compound; symmetry; system; method; volume [Å3/atom]; experiment
Ba2IrAgN; P4/mmm; -; DFT-r2SCAN; 25.4; -
rhombohedral Mg1 Se2 Sn4 Te3; R3m; -; MACE-MPA-0 (machine-learned potential); 29.7; -
hexagonal Fr1 Lu1 S2; P63/mmc; -; r2SCAN+SOC; 28.5; -
Cs2ZnF5; P4/mmm; +2% biaxial strain in the (001) plane; r2SCAN+SOC; 21.9; -
orthorhombic B4 In1 N5; Imm2; at 4.5 GPa; SCAN+rVV10; 7.2; -
ZnInGaSe4; I-4; -; DFT-HSE06; 25.9; -
tetragonal Li1 Na2 S4 Sb1; P-42m; -; DFT-PBEsol; 36.5; -
hexagonal WC; P-6m2; +0.8% uniaxial strain along [0001]; DFT-HSE06; 10.3; unstrained WC (P-6m2): volume 10.38 Å³/atom (300 K, diffraction)
monoclinic Li1 Na1 O4 Rb2 Zn2; Cm; -; AM05; 15.4; -
orthorhombic Br4 Cs3 Fr1; Cmmm; biaxially strained by -0.75% in the (010) plane; DFT-r2SCAN; 49.1; -
triclinic Nb5 Se12 Ta1 Zr2; P1; -; DFT-HSE06; 24.0; -
chalcopyrite MgSiAs2; -; -; DFT-HSE06; 23.4; -
wurtzite CdSe; -; -; TM; 28.5; volume 28.05 Å³/atom (diffraction)
orthorhombic Ca2 S1 Se2 Sr1; Immm; biaxially strained by -3.6% in the (001) plane; DFT-HSE06; 25.4; -
triclinic Br1 I1 S2 Ta1; P-1; -; HSE06+D3; 27.0; -
tetragonal Ag2 Mg1 O4 Si1; I-42m; -; SevenNet-0 (machine-learned potential); 13.4; -